{"formula": "tantalum iron germanide (TaFeGe)", "sg": "P-62m", "case": "(10-10) face, 21.4 Å film", "xc": "PBEsol", "γ_surf [J m-2]": 2.8}
{"formula": "AgBSe2", "case": "(110)-cut slab, about 8 Å thick (on the ordered crystal's own axes), with Te for the outermost Se", "xc": "PBEsol", "IP [eV]": 5.1}
{"formula": "yttrium copper phosphide (YCuP)", "sg": "P-6m2", "case": "(11-20) face, 7.8 Å film", "xc": "r²SCAN", "workfunction [eV]": 3.9}
{"formula": "radium strontium cadmium antimonide (RaSrCdSb2)", "sg": "Cmc21", "case": "(110) face, 9.4 Å film", "xc": "LAK", "remark": "doubtful: it includes the strain energy of another functional's geometry", "γ_surf [J m-2]": 0.6}
{"formula": "CuCNS", "sg": "P63mc", "case": "I substituting for S, 1 in 8", "xc": "GW (G₀W₀@r²SCAN)", "calculated widest DOS gap near the Fermi level E_F [eV]": 1.831, "calculated energy of the lowest unoccupied state relative to the highest occupied state [eV]": 1.301, "experimental value": "undoped CuCNS (P63mc): band gap = 3.6 eV"}
{"formula": "fluorite-type cobalt disilicide", "case": "Rh replacing Si, 1 in 16", "xc": "HSE06", "DOS near E_F (about ±0.4 eV) [states/eV per atom]": 0.254}
{"formula": "titanium monotelluride", "sg": "I41md", "xc": "HSE06", "calculated energy of the lowest unoccupied state relative to the highest occupied state [eV]": 0.068}
{"formula": "Mg2NiCu", "sg": "Fm-3m", "case": "(110) surface, 8.7 Å film", "xc": "PBEsol", "workfunction [eV]": 3.8}